DFT results

Q: What does PBEsol give for gadolinium(III) chloride (space group P6_3/m, #176)?
A: The lattice parameter a is 7.319 Å, the unit-cell edge length c is 4.045 Å, the ρ_calc is 4.666 g cm⁻³, the ⟨d_NN⟩ is 2.790 Å and the minimum atomic pair distance r_min is 2.790 Å.
In the lab, GdCl3 (P63/m) shows a = 7.363, c = 4.105 Å (Y(OH)3 type, 298 K) and a density of 4.52 g/cm³.

Q: What does PBEsol give for In3GaO6 (space group R3)?
A: The lattice parameter a is 5.377 Å and the unit-cell edge length c is 14.18 Å.

Task: estimate the r²SCAN result for SnSi5C3Ge3 (space group P1, #1).
Answer: lattice parameter a 3.552 Å, unit-cell parameter b 6.196 Å and unit-cell edge length c 9.536 Å

Q: What does PBEsol give for Ge substituting for As (next to 4 Ga) in Ga3AlAs4 (space group Amm2) (6.25% Ge)?
A: The lattice parameter a is 3.998 Å, the unit-cell parameter b is 8.066 Å, the unit-cell edge length c is 11.43 Å, the mean dopant–neighbour distance over the 4 closest atoms is 2.448 Å and the per-atom volume change ΔV/V_0 is 0.136 %.

Q: What does PBE give for PtSrAs (space group P6_3/mmc, #194)?
A: The lattice parameter a is 4.290 Å, the unit-cell edge length c is 9.106 Å, the ρ_calc is 8.182 g cm⁻³, the ⟨d_NN⟩ is 2.773 Å and the Pt–neighbour distance averaged over the 3 closest atoms is 2.477 Å.
In experiments on it, a = 4.244, c = 8.989 Å (powder X-ray diffraction).

Q: What does PBEsol give for θ-aluminum oxide (space group C2/m, #12)?
A: The lattice parameter a is 11.81 Å, the unit-cell parameter b is 2.921 Å, the unit-cell edge length c is 5.637 Å, the ρ_calc is 3.591 g cm⁻³, the ⟨d_NN⟩ is 1.792 Å and the lattice parameter β (conventional cell) is 104.1 deg.
In the lab, it shows a = 11.854, b = 2.904, c = 5.622 Å (neutron powder diffraction, on the paper's own axes) and a density of 3600 kg/m³, or 3.6 g/cm³ (θ, approximate value).

Q: What does PBEsol give for Li substituting for Cd in NaCdP (space group P63mc) (1 in 8)?
A: The lattice parameter a is 4.291 Å, the unit-cell edge length c is 9.325 Å, the mean dopant–neighbour distance over the 3 closest atoms is 2.446 Å and the per-atom volume change ΔV/V_0 is -1.311 %.

Task: estimate the PBE result for magnesium on the aluminum site in scandium aluminate (space group R3c, #161) (on 1 of 8 sublattice sites).
Answer: lattice parameter a 5.140 Å, unit-cell edge length c 13.44 Å, mean dopant–neighbour distance over the 6 closest atoms 2.072 Å and per-atom volume change ΔV/V_0 1.989 %

Task: estimate the r²SCAN result for cadmium on the indium site (site 2 of 3) in GaIn3P3As (space group Cm, #8) (on 1 of 12 sublattice sites).
Answer: lattice parameter a 15.32 Å, unit-cell parameter b 4.116 Å, unit-cell edge length c 7.132 Å, mean dopant–neighbour distance over the 4 closest atoms 2.553 Å and per-atom volume change ΔV/V_0 -0.179 %

Q: What does PBEsol give for vanadium on the titanium site in TiSi2O6 (space group C2, #5) (on 1 of 4 sublattice sites)?
A: The lattice parameter a is 9.390 Å, the unit-cell parameter b is 4.930 Å, the unit-cell edge length c is 5.652 Å, the mean dopant–neighbour distance over the 4 closest atoms is 1.780 Å and the per-atom volume change ΔV/V_0 is -0.858 %.

Q: What does PBEsol give for bromine on the sulfur site in greenockite (cadmium sulphide) (on 1 of 18 sublattice sites)?
A: The lattice parameter a is 4.149 Å, the unit-cell edge length c is 6.780 Å, the mean dopant–neighbour distance over the 4 closest atoms is 2.843 Å and the per-atom volume change ΔV/V_0 is 2.305 %.

Task: estimate the PBEsol result for AuMg3 (space group P6_3/mmc, #194).
Answer: lattice parameter a 4.646 Å, unit-cell edge length c 8.495 Å, ρ_calc 5.644 g cm⁻³, ⟨d_NN⟩ 2.729 Å and minimum atomic pair distance r_min 2.682 Å
Experimentally, it has a = 4.64, c = 8.46 Å (diffraction).

Q: What does PBE give for tin (space group P6_3/mmc, #194)?
A: The lattice parameter a is 4.705 Å, the unit-cell edge length c is 15.37 Å, the ρ_calc is 5.351 g cm⁻³, the ⟨d_NN⟩ is 2.876 Å and the minimum interatomic distance excluding H atoms is 2.873 Å.
In the lab, Sn (I41/amd) shows a density of 7.304 g/cm³ (293 K).

Q: What does PBEsol give for ScLiTe4 (space group P2_1/c, #14)?
A: The lattice parameter a is 6.922 Å, the unit-cell parameter b is 6.970 Å, the unit-cell edge length c is 6.957 Å, the ρ_calc is 5.564 g cm⁻³, the ⟨d_NN⟩ is 2.818 Å and the lattice parameter β (conventional cell) is 90.38 deg.

Task: estimate the PBE result for NbTa2HfC4 (space group Cmmm, #65).
Answer: lattice parameter a 6.389 Å, unit-cell parameter b 9.034 Å and unit-cell edge length c 3.190 Å

Q: What does PBEsol give for Ge7C (space group C2/m, #12)?
A: The lattice parameter a is 12.55 Å, the unit-cell parameter b is 7.642 Å and the unit-cell edge length c is 9.059 Å.

Task: estimate the PBE result for Zr2HfCN2 (space group Imm2, #44).
Answer: lattice parameter a 3.264 Å, unit-cell parameter b 4.608 Å and unit-cell edge length c 9.810 Å

Q: What does r²SCAN give for phosphorus on the sulfur site (next to 1 Mo and 2 Re) in ReMoS2Te2 (space group Imm2, #44) (12.5% P doping)?
A: The lattice parameter a is 7.026 Å, the unit-cell parameter b is 7.328 Å, the unit-cell edge length c is 10.34 Å, the mean dopant–neighbour distance over the 3 closest atoms is 2.366 Å and the per-atom volume change ΔV/V_0 is 0.011 %.

Q: What does r²SCAN give for copper on the silicon site (next to 1 Ni, 5 Pt and 2 Si) in NiPt3Si4 (space group P2_1/m, #11) (6.25% Cu doping)?
A: The lattice parameter a is 5.462 Å, the unit-cell parameter b is 3.496 Å, the unit-cell edge length c is 11.90 Å, the mean dopant–neighbour distance over the 8 closest atoms is 2.586 Å and the per-atom volume change ΔV/V_0 is -0.611 %.

Q: What does PBEsol give for chlorine on the sulfur site (5-fold site) in TaScLiS4 (space group P2/m, #10) (25% Cl doping)?
A: The lattice parameter a is 6.099 Å, the unit-cell parameter b is 3.436 Å, the unit-cell edge length c is 6.674 Å, the mean dopant–neighbour distance over the 5 closest atoms is 2.897 Å and the per-atom volume change ΔV/V_0 is 8.568 %.

Task: estimate the PBE result for chalcopyrite zinc silicon phosphide.
Answer: lattice parameter a 5.419 Å and unit-cell edge length c 10.54 Å
Experiment gives ZnSiP2 (I-42d) a = 5.4, c = 10.44 Å.

Task: estimate the PBE result for germanium on the antimony site in Al4P2AsSb (space group R3m, #160) (on 1 of 4 sublattice sites).
Answer: lattice parameter a 4.016 Å, unit-cell edge length c 39.98 Å, mean dopant–neighbour distance over the 4 closest atoms 2.456 Å and per-atom volume change ΔV/V_0 -1.755 %

Q: What does LDA give for C54 TiSi2 (space group Fddd)?
A: The lattice parameter a is 4.735 Å, the unit-cell parameter b is 8.137 Å, the unit-cell edge length c is 8.444 Å, the ρ_calc is 4.248 g cm⁻³, the ⟨d_NN⟩ is 2.508 Å and the minimum atomic pair distance r_min is 2.503 Å.
Experiment gives TiSi2 (Fddd) a = 4.8, b = 8.268, c = 8.552 Å (diffraction, on the paper's own axes) and a density of 4.07 g/cm³.

Task: estimate the LDA result for Cd7S5Te2 (space group R3m, #160).
Answer: lattice parameter a 4.193 Å and unit-cell edge length c 72.32 Å